First-principles data

[r2SCANh] TlCuZn₁₂S₁₄ (R3): V/N = 19.9 Å^3/atom
[r2SCAN+U] Bi₂NiO₆ (P312): V/N = 12.9 Å^3/atom
[r2SCAN meta-GGA] BaSrTi₂Si₂O₁₀ (Pc): V/N = 12.7 Å^3/atom
[r2SCAN+rVV10] MoHg₇P₁₃ (P3̄): V/N = 22.3 Å^3/atom
[r2SCAN+U] CaFeMoSb₂(PO₄)₆ (R3): V/N = 12.9 Å^3/atom
[r2SCAN meta-GGA] Zr₇SnO₁₆ (P1̄): V/N = 11.8 Å^3/atom
[r2SCAN+rVV10] BiHfS₃Cl (Pnma): V/N = 24.5 Å^3/atom
[r2SCAN meta-GGA] Ca₈Y₂Ni₁₆GeSi₃ (P2₁/c): V/N = 15.5 Å^3/atom
[DFT (PBEsol)] Th3Pd20Ge6 (Fm-3m): V/N = 16.5 Å^3/atom
[r2SCAN meta-GGA] η-MgZn₂: V/N = 16.0 Å^3/atom [expt.: volume 16.23 Å³/atom (diffraction)]
[r2SCAN meta-GGA] NaCa₅Nb₆O₁₉ (Cmc2₁): V/N = 12.6 Å^3/atom
[HSE06 hybrid DFT] Cs2(NH2)I (Pnna): V/N = 33.5 Å^3/atom
[vdW-DF3-opt2] PbSnSe2 (Cm): V/N = 27.7 Å^3/atom
[r2SCAN meta-GGA] Nb₈SnC₆As₄ (P2/m): V/N = 15.3 Å^3/atom
[r2SCAN meta-GGA] CaAl₂O₄ (P2₁/m): V/N = 10.3 Å^3/atom [expt.: CaAl2O4 (P21/c): volume 12.76 Å³/atom (diffraction)]
[r2SCAN meta-GGA] Hf₃Sn₂B₃ (P6̄m2): V/N = 15.3 Å^3/atom
[r2SCAN meta-GGA] Sc₂Hf₅Zr₃C₅N₅ (P2/c): V/N = 12.2 Å^3/atom
[r2SCAN meta-GGA] Fe₃Sb (P6₃/mmc): V/N = 14.4 Å^3/atom
[r2SCAN+rVV10] As₄O₆ (Cmcm): V/N = 21.1 Å^3/atom [expt.: As4O6 (P21/c): volume 15.30 Å³/atom (diffraction)]
[DFT (PBEsol)] WAl6 (Cmcm): V/N = 16.7 Å^3/atom
[r2SCAN meta-GGA] Ti₂TaO₂N (Pm): V/N = 10.7 Å^3/atom
[r2SCAN meta-GGA] chalcopyrite ZnSiP2 (I-42d): V/N = 18.9 Å^3/atom
[r2SCAN meta-GGA] Pd₅Se₄ (C2/m): V/N = 18.3 Å^3/atom
[r2SCAN meta-GGA] Sc₃Ni₈Si₄ (Fm3̄m): V/N = 12.6 Å^3/atom